Formula; Space group; Case; experimental value; Method; Remark; Result
BaSrSTe; R3m; -; -; PET-MAD-S 1.6 (machine-learned potential); without LO-TO splitting; highest zone-center phonon 187 cm-1
ScAlTa₂O₈ (scandium aluminum tantalum oxide); Imm2; -; -; DFT-PBEsol; -; "hole mass (harmonic mean over directions) 2.059 m_e; shear modulus (Hill average) 106.1 GPa; Young's modulus (Hill average) 273.7 GPa; Poisson's ratio (Hill average) 0.289; longitudinal speed of sound in a polycrystal 7.132 km/s"
rhombohedral perovskite LaAlO₃; -; +0.75% shear deformation between [11̄00] and [112̄0]; unstrained LaAlO3 (perovskite, R-3c): static permittivity 24 (300 K, length-dependent impedance measurement); DFT (r2SCAN); -; static dielectric constant 26.7
intermetallic Sc₃HfAl₈; P3m1; -; -; DFT (r2SCAN); -; density of states within about 0.4 eV of the Fermi level 0.494 states/eV per atom
intermetallic MoRu₇; Cmm2; -; -; hybrid DFT (HSE06); -; formation energy -0.03 eV/atom
In₅AlP₄Sb₂; P3m1; uniaxially strained by +1.5% along [11̄00]; -; DFT-PBEsol; -; "energy relative to the unstrained cell 1.404 meV/atom; uniaxial stress, positive in tension 1.089 GPa"
La2PBr2; C2/m; -; -; r2SCAN+D3(BJ); -; density of states within about 0.4 eV of the Fermi level 0.317 states/eV per atom
BaPbSSe; R3m; -; -; DFT (r2SCAN); -; lowest optical phonon at the zone centre (negative if imaginary) 38.60 cm⁻¹
pyrite-type SiO₂; -; at a pressure of 1.5 GPa; SiO2 (rutile (stishovite), P42/mnm) at ambient pressure: highest zone-centre phonon 967 cm⁻¹ (Raman scattering); PBE0; without LO-TO splitting; highest zone-center phonon 847 cm-1
intermetallic Co₂NiSn₃; C2/m; -; -; DFT-PBEsol; -; elastic Debye temperature 248.4 K
ordered In₂SnTe₀.₅S₀.₅; I4̄; -; -; PET-MAD-S 1.6 (machine-learned potential); -; volume 33.5 Å³/atom
Be₄CdTe₅ (beryllium cadmium telluride); I4̄m2; uniaxially strained by -1.6% along [001]; -; HISS; -; volume 24.3 Å³/atom
Sr₂CuO₃ (strontium copper oxide); Immm; uniaxially strained by +1% along [001]; unstrained Sr2CuO3 (Immm): volume 14.54 Å³/atom (diffraction); PET-MAD-S 1.6 (machine-learned potential); -; volume 14.5 Å³/atom
NaICl₂; C2/c; +2% biaxial (001) strain at constant perpendicular cell length; -; DFT-PBEsol; -; lowest optical phonon at the zone centre (negative if imaginary) 26.85 cm⁻¹
SiP; R3̄m; at a pressure of 1.5 GPa; SiP (Cmc21) at ambient pressure: volume 20.64 Å³/atom (293 K, diffraction); SevenNet-l3i5+D3(BJ) (machine-learned potential); -; volume 19.5 Å³/atom
RbNa₂Sc₃Se₆ (rubidium sodium scandium selenide); Cm; -; -; PET-OMAD-S (machine-learned potential); -; formation energy -1.55 eV/atom
HgZnS2; P3m1; -; -; PET-OMAD-S (machine-learned potential); -; volume 22.1 Å³/atom
Sr₂TeI₂; P3̄m1; +1% equibiaxial strain in (0001); -; r2SCAN+D3(BJ); -; volume 42.6 Å³/atom
Ti₂Pt₂GaSb (titanium platinum gallium antimonide); I4̄2d; -; -; PET-OMat-S (machine-learned potential); -; "elastic constant C44 66.40 GPa; Poisson's ratio (Hill average) 0.327; longitudinal speed of sound in a polycrystal 4.612 km/s; transverse speed of sound in a polycrystal 2.341 km/s; elastic Debye temperature 292.1 K"
VSe2; P42/mnm; -; -; DFT-PBEsol; -; volume 19.5 Å³/atom
intermetallic ScTi; P3̄m1; 4/4 SL; -; DFT-PBEsol; -; magnetic moment 0.14 μB/atom
Ru₂Si (ruthenium silicide); Fm3̄m; -; -; DFT-PBEsol; -; "density of states within about 0.2 eV of the Fermi level 1.103 states/eV per atom; mean Fermi velocity 4.991 10⁵ m/s"
Ta₃ZrC₄ (tantalum zirconium carbide); P6̄m2; -; -; PET-MAD-S 1.6 (machine-learned potential); -; "shear modulus (Hill average) 137.0 GPa; Young's modulus (Hill average) 344.6 GPa; elastic constant C11 444.0 GPa; elastic constant C12 167.7 GPa; elastic constant C13 125.8 GPa; elastic constant C33 415.3 GPa"
intermetallic MoHfFeAl; P4mm; -; -; DFT (r2SCAN); -; "density of states within about 0.2 eV of the Fermi level 0.771 states/eV per atom; mean Fermi velocity 2.753 10⁵ m/s; spin polarisation near the Fermi level 4.98 %; largest spin moment on one atom 2.025 μB"